First-principles data

crystal & symmetry & case & method & remark & result & measured \\
\hline
NbCo5 & Cmmm & - & DFT-r2SCAN & - & D(E) averaged from about 0.4 eV below to about 0.4 eV above E$_F$ 0.767 states/eV per atom; spin polarization P close to the Fermi level -48.77 %; highest Γ-point phonon frequency of the simulation cell 285.4 cm-1; maximum local spin moment 1.761 μB & - \\
MgIr2Sn2 & P-3m1 & - & HISS & without LO-TO splitting & highest Γ-point phonon frequency 311 cm-1 & - \\
Ga$_2$H$_2$Sr & P-3m1, No. 164 & - & DFT-HSE06 & - & formation energy from the elements -0.5 eV per atom & - \\
Rb2NaCdF6 & Fm-3m & - & DFT-PBEsol & - & bulk elastic modulus 38 GPa & - \\
AsCdP & I2$_1$2$_1$2$_1$, No. 24 & - & DFT-r2SCAN & - & formation energy from the elements -0.1 eV per atom & - \\
Al$_7$As$_2$P$_4$Sb & P1, No. 1 & - & DFT-PBEsol & - & hole effective mass (harmonic mean over directions) 0.309 m0; Hill-averaged shear modulus G$_H$ 40.93 GPa; Young's modulus E in the Hill approximation 104.2 GPa; highest Γ-point phonon frequency of the simulation cell 423.5 cm-1; E$_{mix}$ (ref. Al$_7$P$_4$Sb$_3$ and Al$_7$P$_4$As$_3$, both R3) 4.600 meV atom⁻¹; ν$_H$ 0.274 & - \\
SiSrZn$_3$ & I4mm, No. 107 & - & DFT-PBEsol & - & lowest q = 0 optical phonon frequency ν$_{opt}$ (minus sign if imaginary) 93.59 cm-1; phonon-induced electrical resistivity parallel to the basal plane at 300 K 13.67 μΩ·cm; e-ph resistivity at 300 K (I ∥ c) 12.98 μΩ·cm; EPC constant λ 0.353; electronic mean free path at T = 300 K 10.75 nm & - \\
sphalerite-type CdSe & - & +1% uniaxial strain along [110] & M08-HX & - & calculated E$_{gap}$ 3.7 eV & unstrained CdSe (sphalerite, F-43m): band gap = 1.7 eV (300 K, direct) \\
Cl$_4$Fr$_2$Sn & I4/mmm, No. 139 & - & DFT-PBEsol & - & volume 38 Å³ per atom & - \\
perovskite GeMgO$_3$ & - & - & r2SCAN0+SOC & - & volume 9 Å³ per atom & GeMgO3 (C2/c): volume = 10.88 Å³/atom (293 K, diffraction) \\
AlCV$_2$ & R-3m, No. 166 & - & r2SCAN+rVV10 & - & D(E) averaged from about 0.2 eV below to about 0.2 eV above E$_F$ 0.873 states/eV per atom; Fermi velocity averaged over the Fermi surface 2.467 10⁵ m/s; relative energy E$_{rel}$ (reference: P63/mmc structure) 101.6 meV atom⁻¹ & - \\
La$_2$PTe & R-3m, No. 166 & on the lattice of La2AsTe & SevenNet-l3i5 (machine-learned potential) & without LO-TO splitting & highest Γ-point phonon frequency 224 cm-1 & - \\
AgGaPt$_2$ & I4/mmm, No. 139 & on the lattice of MgPt2Ga & MS2 & - & D(E) averaged from about 0.2 eV below to about 0.2 eV above E$_F$ 0.258 states/eV per atom; Fermi velocity averaged over the Fermi surface 9.767 10⁵ m/s & - \\
GaHfLiPt & F-43m, No. 216 & - & MACE-MPA-0 (machine-learned potential) & - & formation energy from the elements -0.8 eV per atom & - \\
SSr$_2$Te & R-3m, No. 166 & - & DFT-HSE06 & - & volume 32 Å³ per atom & - \\
CaIr$_2$Rh$_2$Y & Imm2, No. 44 & - & WC & doubtful: it includes the strain energy of another functional's geometry & E$_{mix}$ (ref. CaYIr$_4$ and CaYRh$_4$, both F-43m) -10.12 meV atom⁻¹ & - \\